Computed values

Crystal  Symmetry  Case  Method  Computed lowest direct bandgap [eV]  expt.
SnSiO₄  P2₁  P = 6 GPa  mBJ  4.050  -
Pb₂HfTiO₆  P4mm  -  DFT (LDA)  2.713  -
BaSrZr2O6  P4/mmm  -1.5% biaxial strain in the (001) plane  HSE06@PBE  5.403  -
Pb₂ZrTiO₆  P4mm  -  mBJ  3.530  -
CdZnTe₂  R3m  -1.2% biaxial strain parallel to (0001)  revTPSS  0.827  -
GeSi₉  R3m  -  MS2  1.948  -
PbCd₂SSe₂  P3̄m1  -  HSEsol  1.479  -
Zn₂SnGeO₆  R3  (101̄0)-plane biaxial strain: +1.6%, cell clamped out of plane  DFT-PBEsol  1.093  -
WMo3Se8  P-6m2  -  rVV10  1.198  -
Zn₅S₂Se₂Te  Imm2  -  HSE06@PBE  1.872  -
SiGe₅N₈  I4̄  -0.75% biaxial strain parallel to (001)  PBE0  4.545  -
SrZrO₃  Imma  -  HSE06@PBE  5.649  -
In2AlP2Sb  I-4m2  -  DFT-PBE  0.255  -
Al4PAs2Sb  Cm  -  DFT-PBEsol  0.938  -
Al2O3  Pnnm  at 8 GPa  GW (G₀W₀@PBEsol)  6.317  Al2O3 (R-3c) at ambient pressure: band gap = 9.0 eV
SiGe  Pnma  -  PBE0  1.541  -
GeO₂  C2  -  HSE06@PBE  5.461  GeO2 (rutile, P42/mnm): band gap = 4.68 eV
Al₄Sb₃P  P4̄3m  -  GW (G₀W₀@PBE)  1.423  -
GeSi3O8  P3  -1.5% uniaxial strain along [1-100]  DFT-PBEsol  4.778  -
orthorhombic Sb2Se3  Pnma  -  HSE06@PBE  1.392  smallest direct gap = 1.17 eV (orthorhombic, 298 K)
In₂Ga₅AlN₈  P3m1  +0.8% biaxial strain parallel to (0001)  RPBE  0.709  -
cubic CaTiO3  Pm-3m  -  DFT-r2SCAN  2.796  CaTiO3 (orthorhombic perovskite, Pnma): smallest direct gap = 3.5 eV (Gamma-Gamma, approximate)
BiScO₃  P4mm  P = 5 GPa  GW (G₀W₀@PBEsol)  3.233  -
ScInSi₂O₇  C2  P = 3 GPa  DFT-HSE06  5.585  -